1. Rb2Y3BO4N2 [R-3m]: an estimate of Ce³⁺'s light (PBEsol ΔSCF and a learned potential's force constants) predicted Stokes shift ΔS of the Ce³⁺ activator 0.26 eV, est. emission FWHM per band (Ce³⁺ doublet, 300 K) 218 meV
2. VZn [P4/nmm]: DFT-r2SCAN highest magnetic moment on any atom 1.06 μB, saturation magnetization 0.00 T, spin polarization ratio at the Fermi energy (absolute value) 0.00 %, E(lowest non-FM order) − E(FM) -25 meV per magnetic atom
3. NaCa14B5N15 [P4/m]: DFT-r2SCAN density 2.77 g cm⁻³, E_hull (compound itself excluded from the hull) 34 meV per atom, crystal binding energy relative to isolated atoms 4.99 eV atom⁻¹, D(EF) 0.09 per eV per atom
4. Ti2P3 [P63/mmc], (0001) facet, sites: 1: RPA, on RPBE's structures CO adsorption energy E_ads calculated within the random-phase approximation (RPA) 0.10 eV
5. YSc3S6 [Ia-3]: DFT-r2SCAN K0 75 GPa
6. AlMo3Si2(NH)2(OH)N6 [Cm], scheme: MBD-FI, parts: layers: HSE06+MBD-FI (on r²SCAN+D4's structures) E_exf (HSE06+MBD-FI) 98.8 meV Å⁻²
7. Li2Sc3Zr5N9 [Pm]: DFT-r2SCAN K0 186 GPa
8. NaGe10MoTe8Se4 [P3m1]: DFT-HSE06 theoretical band-gap energy 0.55 eV
9. monoclinic NiP2 [C2/c], compare: structure: RPBE RPBE equilibrium volume 15.31 Å³/atom, RPBE formation energy -0.339 eV atom⁻¹ [experimental value: volume = 14.59 Å³/atom (diffraction), formation enthalpy = -40 kcal/mol (298 K)]
10. CaGe(BO3)2 [R-3]: DFT-r2SCAN magnetic moment per atom 0.00 μB per atom
11. Al2Te3 [P-3m1]: r²SCAN+rVV10 magnetic moment per atom 0.00 μB per atom
12. Bi2B3Br3 [P1], (112) surface: r²SCAN+rVV10 specific surface energy 0.15 J/m2
13. A15 Mo3Pt [Pm-3n]: DFT-r2SCAN density 12.95 g cm⁻³, E_hull (compound itself excluded from the hull) 67 meV per atom, crystal binding energy relative to isolated atoms 5.73 eV atom⁻¹, D(EF) 0.94 per eV per atom
14. RbZnP [P63/mmc], (0001) facet: DFT-r2SCAN specific surface energy 0.47 J/m2
15. PtIn2 [Fm-3m], (211) facet: DFT-r2SCAN specific surface energy 1.09 J/m2
16. SnSi2O6 [C2/c], (11-1) facet: DFT-r2SCAN specific surface energy 1.13 J/m2